{"compound": "ordered In0.5Sc0.5N", "space_group": "P3m1", "method": "PBE0", "calculated band gap [eV]": 3.20}
{"compound": "WMo7Ir5Pt3", "space_group": "Pm", "system": "uniaxial strain ε = +2% along [001]", "method": "r2SCAN+rVV10", "calculated band gap [eV]": 0.00}
{"compound": "Hf2GeSiO8", "space_group": "Cmm2", "method": "B3LYP", "calculated band gap [eV]": 4.87}
{"compound": "wurtzite BeO", "method": "PBE", "calculated band gap [eV]": 7.47, "measured": "band gap = 10.59 eV (ground-state structure, not zinc-blende)"}
{"compound": "ordered In0.5Ga0.5AlO3", "space_group": "R3", "system": "ordered, space group R3, 75% unlike pairs", "method": "MS2", "calculated band gap [eV]": 3.50}
{"compound": "TeO3", "space_group": "R-3c", "system": "-4.5% (0001) biaxial strain, out-of-plane dimension fixed", "method": "PBEsol", "calculated band gap [eV]": 1.58, "measured": "unstrained TeO3 (R-3c): band gap = 3.1 eV (reanalysis of a published diffuse reflectance spectrum)"}
{"compound": "SrCaPI", "space_group": "Pmm2", "method": "PBEsol", "calculated band gap [eV]": 0.68}
{"compound": "MnBr2", "system": "2D sheet, ε_biax = +0.5% in plane", "method": "r2SCAN0", "calculated band gap [eV]": 5.70}
{"compound": "ZrPdSi2", "space_group": "Pmn21", "method": "revTPSS", "calculated band gap [eV]": 0.00}
{"compound": "BaPbLaPO6", "space_group": "F-43m", "system": "+1% (001) biaxial strain", "method": "HSE06@PBE", "calculated band gap [eV]": 4.40}
{"compound": "K2VAsO6", "space_group": "Fm-3m", "system": "under 9 GPa pressure", "method": "LAK", "calculated band gap [eV]": 1.04}
{"compound": "NbMo3Se8", "space_group": "Pmm2", "system": "uniaxial strain ε = +3% along [001]", "method": "LDA", "calculated band gap [eV]": 0.00}
{"compound": "TaNb3As2Sb2", "space_group": "Pmm2", "method": "HSEsol", "calculated band gap [eV]": 0.00}
{"compound": "SI", "space_group": "Aea2", "system": "with the lattice vectors of SBr", "method": "HSE06@PBE", "calculated band gap [eV]": 1.50}
{"compound": "rhombohedral BaTiO3", "space_group": "R3m", "method": "GW (G₀W₀@PBE)", "calculated band gap [eV]": 4.26, "measured": "BaTiO3 (perovskite): band gap = 3.2 eV (approximate, undoped)"}
{"compound": "BaSrHfZrO6", "space_group": "P4/nmm", "system": "+4.5% shear strain between [001] and [110]", "method": "PBE0@PBE", "calculated band gap [eV]": 5.78}
{"compound": "ordered CaSe0.5Te0.5", "space_group": "R-3m", "method": "PW91", "calculated band gap [eV]": 1.58}
{"compound": "TmNiP", "space_group": "F-43m", "method": "r2SCAN", "calculated band gap [eV]": 0.00}
{"compound": "ordered Cd0.5Mg0.5S0.5Se0.5", "space_group": "Pmm2", "method": "GW (G₀W₀@PBE)", "calculated band gap [eV]": 2.74}
{"compound": "ordered Al0.25Ga0.75N", "space_group": "P3m1", "method": "HSE06@PBE", "calculated band gap [eV]": 3.65, "measured": "Al0.25Ga0.75N (alloy, P63mc): band gap = 3.95 eV (film, 106 nm, 300 K, spectroscopic ellipsometry)"}
{"compound": "ordered Cd0.5Hg0.25Zn0.25Te", "space_group": "P3m1", "system": "ordered, space group P3m1, 40% unlike pairs", "method": "HSE06@PBE", "calculated band gap [eV]": 0.87}
{"compound": "SnSi2", "space_group": "P-3m1", "method": "revPBE", "calculated band gap [eV]": 0.00}
{"compound": "CoCuSnBi", "space_group": "P3m1", "system": "with the lattice vectors of AuCuSnBi", "method": "PBE", "calculated band gap [eV]": 0.00}
{"compound": "ordered Ga0.75Al0.25As", "space_group": "Pmm2", "system": "-2% (100) biaxial strain", "method": "HSE06@PBE", "calculated band gap [eV]": 1.50, "measured": "Ga0.75Al0.25As (alloy, F-43m): band gap = 1.81 eV (film, 300 K, direct, reflectivity)"}
{"compound": "AlN", "method": "GW (G₀W₀@PBE)", "calculated band gap [eV]": 5.54, "measured": "band gap = 6.05 eV (2H, direct)"}
{"compound": "WMoSe2Te2", "space_group": "P3m1", "method": "HSE06@PBE", "calculated band gap [eV]": 0.98}
{"compound": "Si5CGe4", "space_group": "R3m", "system": "+2% (0001) biaxial strain", "method": "PBE", "calculated band gap [eV]": 0.00}
{"compound": "ordered Al0.5Ga0.5N", "space_group": "P3m1", "method": "HSE06", "calculated band gap [eV]": 4.41}
{"compound": "Cs2SeBr6", "space_group": "Fm-3m", "system": "uniaxial strain ε = -1.2% along [111]", "method": "r2SCAN", "calculated band gap [eV]": 2.02}
{"compound": "Ga4Se3S", "space_group": "P3m1", "system": "+1% biaxial strain in the (0001) plane", "method": "LDA", "calculated band gap [eV]": 0.49}
{"compound": "AlBN2", "space_group": "P-4m2", "system": "+1% (110) biaxial strain", "method": "HSE06", "calculated band gap [eV]": 4.40}
{"compound": "anti-Ruddlesden–Popper Ca4Bi2O", "system": "uniaxial strain ε = +1.5% along [001]", "method": "PBE0@PBE", "calculated band gap [eV]": 2.28}